Simulation summary

- zinc selenide: PBEsol+D3(BJ) atomic volume 21.6 Å³/atom; vs experiment: volume = 22.76 Å³/atom (diffraction)
- rhombohedral InGa$_{3}$AlN$_{5}$ (space group R3m): GGA-PBEsol atomic volume 12.0 Å³/atom
- rhombohedral ScVN$_{2}$ (space group R-3m): r²SCAN atomic volume 9.8 Å³/atom
- monoclinic CdHgSeS (space group Cc): MACE-MPA-0+D3(BJ) (machine-learned potential) atomic volume 27.4 Å³/atom
- cubic Ba$_{2}$IrNiO$_{6}$ (space group Fm-3m): MACE-MPA-0 (machine-learned potential) atomic volume 13.6 Å³/atom
- rhombohedral copper chromium diselenide (space group R3m), at a pressure of 15 GPa: MACE-MPA-0 (machine-learned potential) atomic volume 16.9 Å³/atom; vs experiment: CuCrSe2 (R3m) at ambient pressure: volume = 18.89 Å³/atom (diffraction)
- trigonal MgHg$_{5}$Se$_{4}$Te$_{2}$ (space group P3m1): PET-OMAD-S (machine-learned potential) atomic volume 30.3 Å³/atom
- monoclinic Sr$_{2}$ZnAl$_{6}$ (space group C2/m): r²SCAN+SOC atomic volume 21.6 Å³/atom